DFT results

When the (110) surface of YAuPb (F-43m) (14.3 Å film) is calculated with DFT-PBEsol, the surface energy per unit area is 1.22 J/m2.
When rhombohedral GaIn₃O₆ (R3) is calculated with mBJ, the calculated width of the largest electronic gap close to E_F is 3.407 eV and the calculated ε(lowest unoccupied) − ε(highest occupied) is 3.407 eV.
When rhombohedral In₂TeSe (R3m) is calculated with PET-OMAD-S+D3(BJ) (machine-learned potential), the C44 is 12.44 GPa and the Hill-averaged Poisson ratio is 0.297.
When neutral F in an interstitial position (Fᵢ) in Ge (relative to the pure elements, supercell of 32 atoms) is calculated with DFT (LDA) (remark: doubtful: it includes the strain energy of another functional's geometry), the energy of formation is -2.41 eV.
In the lab, HfPtSi (Pnma) shows a = 6.55, b = 3.881, c = 7.505 Å (quoted from experiment, on the paper's own axes). When orthorhombic HfPtSi (Pnma) is calculated with DFT-PBE, the length of lattice vector a is 6.595 Å, the b is 3.900 Å and the lattice constant c is 7.571 Å.
When a (112̄0)-oriented surface of rhombohedral RhPt (R3̄m) (thickness t = 8.3 Å) is calculated with DFT-PBE, the workfunction is 5.07 eV.
When a (1 0 0)-oriented surface of tetragonal Sr₂ZrSnO₆ (I4/m) (thickness t = 11.6 Å) is calculated with rigid-ion Morse (force field), the surface energy per unit area is 1.77 J/m2.
In the lab, bulk Si (diamond cubic, Fd-3m) shows a band gap of 1.12 eV (300 K, absorptance spectroscopy with Tauc analysis). When a (1 1 1)-oriented surface of Si (slab thickness 15.7 Å, H-passivated) is calculated with DFT (LDA), the calculated VBM–CBM gap is 0.80 eV.